Computed values

Calculations on tetragonal Zn2SnGeAs4 [#82] with r²SCAN yield a calculated Eg^dir (with SOC) of 0.38 eV.
Calculations on Ba2Bi2O2Se3 [C2/m] with r2SCAN+rVV10 yield a calculated Eg^dir (with SOC) of 1.18 eV.
Calculations on KRe2O4F7 [P2/c] with r2SCAN+rVV10 yield a calculated Eg^dir (with SOC) of 3.50 eV.
Calculations on orthorhombic lead monotelluride [#63] with r2SCAN+rVV10 yield a calculated Eg^dir (with SOC) of 0.52 eV. In experiments on PbTe (rocksalt, Fm-3m), the smallest direct gap is 0.32 eV (300 K).
With r2SCAN+rVV10, we obtain for monoclinic GaSnIBr4 [#12] a calculated Eg^dir (with SOC) of 2.88 eV.
With r2SCAN+rVV10, we obtain for rhombohedral Cu2PtCl6 [#148] a calculated Eg^dir (with SOC) of 1.08 eV.
With r2SCAN+rVV10, we obtain for monoclinic SnIr2S5 [#10] a calculated Eg^dir (with SOC) of 1.38 eV.
With r2SCAN+rVV10, we obtain for monoclinic Pb2CeCl8 [#12] a calculated Eg^dir (with SOC) of 1.31 eV.
With r2SCAN+rVV10, we obtain for hexagonal mercury oxide a calculated Eg^dir (with SOC) of 1.73 eV.
With r²SCAN, we obtain for monoclinic Au2(Se2O5)(SeO3)2 [#15] a calculated Eg^dir (with SOC) of 2.15 eV.
With r2SCAN+rVV10, we obtain for hexagonal ordered W0.75Mo0.25S2 [#187] a calculated Eg^dir (with SOC) of 1.37 eV. Measurements on W0.75Mo0.25S2 (alloy, P63/mmc) find a band gap of 2.27 eV (1 layer, 300 K, scanning tunnelling spectroscopy).
Calculations on monoclinic HgGeBr4 [#12] with r2SCAN+rVV10 yield a calculated Eg^dir (with SOC) of 2.29 eV.
Calculations on hexagonal LaI2F [#194] with r2SCAN+rVV10 yield a calculated Eg^dir (with SOC) of 2.66 eV.
With r2SCAN+rVV10, we obtain for Sn4Se3S [Pm] a calculated Eg^dir (with SOC) of 1.11 eV. Measurements on Sn4Se3S (alloy, Pnma) find a band gap of 0.99 eV (77 K).
Calculations on ZnPt3O6 [Cmmm] with r²SCAN yield a calculated Eg^dir (with SOC) of 0.48 eV.
With r2SCAN+rVV10, we obtain for triclinic C24H20N2O10Pb2 [#2] a calculated Eg^dir (with SOC) of 3.63 eV.